Compound; Space group; System; Method; Calculated band gap Eg [eV]; expt.
Hg₂S₂O₇; C2/c, #15; -; HSE06 hybrid DFT; 3.99; -
InSnO₃F; Amm2, #38; -; HSE06 hybrid DFT; 2.82; -
LiAgTe; P4/nmm; -; r²SCAN+rVV10; 1.52; -
CaSnTe₂; P4/nmm, #129; -; HSE06 hybrid DFT; 0.89; -
Rb₂H₂TeSe; Pm, #6; -; DD-RSH-CAM with spin-orbit coupling; 4.15; -
NaLaO₂; R3̄m, #166; -; DD-RSH-CAM with spin-orbit coupling; 6.86; -
NHF₆; I4̄2m, #121; -; r²SCAN+rVV10; 3.92; -
tetragonal rutile SnO₂; -; -; HSE06 hybrid DFT; 2.93; band gap = 3.8 eV (rutile, powder, UV-vis-NIR diffuse reflectance)
RbHgCrO₄; C2/m, #12; -; an optimally tuned hybrid with spin-orbit coupling; 3.95; -
WMo2Se6; P-6m2; -; HSE06 hybrid DFT; 1.51; -
NbS₂Cl₂; C2/m, #12; -; G0W0 with spin-orbit coupling; 2.98; band gap = 1.89 eV (single crystal, 298 K, indirect, optical absorption)
Th₃RuAl₃Si₂; P6̄2m, #189; -; r2SCAN meta-GGA; 0.00; -
Sr₄SnW₂O₁₂; R3̄, #148; -; r2SCAN meta-GGA; 3.74; -
Sr2CuO2Cl2; I4/mmm; -; r2SCAN meta-GGA; 0.57; optical gap = 2.0 eV (roughly, at the peak of the charge-transfer exciton, at an unstated temperature, from the optical absorption spectrum)
YCoC; P4₂/mmc, #131; -; r²SCAN+rVV10; 0.00; band gap = 0 eV (a metal, no gap)
spinel CdGa2O4; Fd-3m; start: r²SCAN; GW (G0W0 from r²SCAN); 3.92; band gap = 3.5 eV (powder, diffuse reflectance)
TlLaSnCl6; P3; -; HSE06 hybrid DFT; 3.91; -
K₂Se₃; Cmc2₁, #36; -; HSE06 hybrid DFT; 1.50; -
BaCaTi₂O₆; R3, #146; -; r2SCAN meta-GGA; 3.07; -
Li₂VO₂N; Cmc2₁, #36; -; r²SCAN+rVV10; 2.60; -
TlAgCdSe₂; P2/m, #10; -; HSE06 hybrid DFT; 0.94; -
CaSnS2; P4/nmm; start: r²SCAN; GW (G0W0 from r²SCAN); 0.84; -
In₂GaAlP₄; I4̄, #82; -; DD-RSH-CAM with spin-orbit coupling; 2.35; Al0.25Ga0.25In0.5P (alloy, F-43m): band gap = 2.25 eV (disordered alloy, at direct-indirect crossover composition)
Rb₂Ga₂Sb₂O₇; P3̄m1, #164; -; HSE06 hybrid DFT; 4.56; -